Computed values

Calculations on InAl5SbAs5 in P3m1 with HSE06 hybrid DFT yield an atomic volume of 24.8 Å3/atom.
With GFN1-xTB (tight binding), we obtain for ordered Sn0.1Ge0.1Si0.8 in Imm2 (remark: without LO-TO splitting) an ω_max(Γ) of 464 cm^-1.
With HSE06 hybrid DFT, we obtain for the La-Pd-Rh compound La4Pd3Rh in P-1 (+1% biaxial strain in the (001) plane) a calculated energy band gap of 0.00 eV.
Calculations on TaNbAs2 in Imm2 (+2.4% biaxial strain in the (001) plane, other dimensions held) with vdW-DF2 (remark: without LO-TO splitting) yield an ω_max(Γ) of 218 cm^-1.
Calculations on HfS2Br2 in C2/m (+3% biaxial strain in the (001) plane) with r2SCAN+D3(BJ) yield a calculated direct gap E_g,dir of 1.904 eV.
With r2SCAN+D3(BJ), we obtain for BiNO2F6 in Cmmm (remark: doubtful: two programs disagree under rev-vdW-DF2) an atomic volume of 13.6 Å3/atom.
Calculations on SnPtS2Se2 in Pm (on the lattice of TiPtS2Se2) with GW (G0W0 from r2SCAN) yield a calculated energy band gap of 1.06 eV.
Calculations on Ca3C (calcium carbide) in Cmme with r2SCAN meta-GGA yield an E_form of 0.38 eV per atom.
Calculations on Pt2PbSi2 (platinum lead silicide) in P6_3/mmc with HSE06 hybrid DFT yield an E_form of -0.50 eV per atom.
In the lab, unstrained CuGaO2 (Pna21) shows a band gap of 1.47 eV (powder, diffuse reflectance absorption edge). Calculations on 3R-CuGaO2 (+2.25% shear strain between [1-100] and [0001]) with GW (G0W0 from HSE06) yield a calculated direct gap E_g,dir of 4.160 eV.
With r2SCAN meta-GGA, we obtain for Mg2Sc2Pd3Pt9 in I4/mmm a cell parameter a of 5.582 Å, a lattice constant c of 15.87 Å, a ρ of 14.87 g cm⁻³ and a mean distance to the closest neighbouring atom of 2.784 Å.
Calculations on the Pt-Cu-Al compound PtCu3Al in Imm2 with r2SCAN meta-GGA yield an electronic density of states near the Fermi level (within about 0.2 eV) of 0.296 states/eV per atom, a G_Hill of 62.31 GPa, a Young's modulus E in the Hill approximation of 166.7 GPa, a Hill-averaged Poisson ratio of 0.338, a longitudinal sound velocity v_l (polycrystalline) of 4.860 km s⁻¹ and a shear sound speed (polycrystalline) of 2.407 km s⁻¹.
With SevenNet-l3i5 (machine-learned potential), we obtain for RhPdP (rhodium palladium phosphide) in P4/nmm (remark: without LO-TO splitting) an ω_max(Γ) of 462 cm^-1.
Calculations on the Ti-Ta-Cu-Pt compound TiTaCu5Pt in Pmm2 with PET-OMat-S (machine-learned potential) yield an incompressibility of 154 GPa.
Calculations on AgCrP2S6 in P2/c (+2.4% uniaxial strain along [001]) with r2SCAN+rVV10 (remark: not the ground state; doubtful) yield a directional harmonic mean hole mass ⟨1/m_h*⟩⁻¹ of 0.965 m₀.
With SCC-DFTB+LJ (tight binding), we obtain for C18H14O2S2 in P-1 (at 4 GPa) (remark: doubtful) an electron band mass of 2.20 m₀.
Calculations on Fe2ZnSi in P4/mmm (+4.5% uniaxial strain along [001], other dimensions held) with DFT-LDA yield an element-resolved orbital moment for the most magnetic element of 0.043 μB.
Calculations on Sn2S3Se in P-1 (-3.6% biaxial strain in the (001) plane) with rev-vdW-DF2 yield a total energy per atom referenced to zero strain of 16.30 meV per atom and an average in-plane stress (tensile positive) of -3.155 GPa.
With vdW-DF-cx, we obtain for AgCo2AlTe4 in I-42m (remark: not the ground state; doubtful: it includes the strain energy of another functional's geometry) an E_form of 0.06 eV per atom.
With HSE06+BSE, we obtain for LiO2Br in P4_2/ncm (+2.4% biaxial strain in the (001) plane) a binding energy E_bind of the lowest momentum-direct exciton of 1.619 eV.
With MS0, we obtain for ZrNbF6 (zirconium niobium fluoride) in Fm-3m (remark: doubtful: a missing or small moment may come from starting with too little spin, or none) an electronic density of states near the Fermi level (within about 0.2 eV) of 1.154 states/eV per atom.
Calculations on LiHoO2 in R-3m with DFT (PBEsol) yield an E_form of -2.80 eV per atom.
With SCAN+rVV10, we obtain for the Ni-Pt-Al compound Ni5PtAl2 in I4/mmm an electronic density of states near the Fermi level (within about 0.2 eV) of 0.487 states/eV per atom, a DOS spin polarization near E_F of -58.45 % and a largest atomic spin magnetic moment of 0.445 μB.
With r2SCAN+D3(BJ), we obtain for Sc2STe2 in Cm (remark: doubtful: the gap is so narrow that the bands may be inverted) a directional harmonic mean hole mass ⟨1/m_h*⟩⁻¹ of 0.410 m₀.
With rev-vdW-DF2, we obtain for PdSiSe3 in C2/m (+2% uniaxial strain along [100]) an electron band mass of 0.32 m₀.
With BEEF-vdW, we obtain for W4IrPt3 in Fmm2 an electronic density of states near the Fermi level (within about 0.2 eV) of 0.572 states/eV per atom.
Calculations on MgS (magnesium sulfide) in P6_3mc with DFT-LDA yield an electron band mass of 0.24 m₀.
Calculations on Hf12Te3S in P1 (+2.4% biaxial strain in the (001) plane) with CHGNet 0.3.0 (machine-learned potential) yield an atomic volume of 21.8 Å3/atom.
Calculations on ordered In0.5Ga0.25Al0.25P in R3m (+0.8% biaxial strain in the (0001) plane) with r2SCAN meta-GGA yield an atomic volume of 23.3 Å3/atom.
Calculations on Te2Se in R3m (at 1.5 GPa) with HSE06+D3 yield an atomic volume of 28.9 Å3/atom.
Calculations on the Sc-W-Mo compound ScWMo4 in C2/m (+2% uniaxial strain along [001]) with DFT (PBEsol) yield an atomic volume of 16.1 Å3/atom.
With optB88-vdW, we obtain for BaIrRhP2 (barium iridium rhodium phosphide) in I-4m2 an electronic density of states near the Fermi level (within about 0.2 eV) of 0.596 states/eV per atom.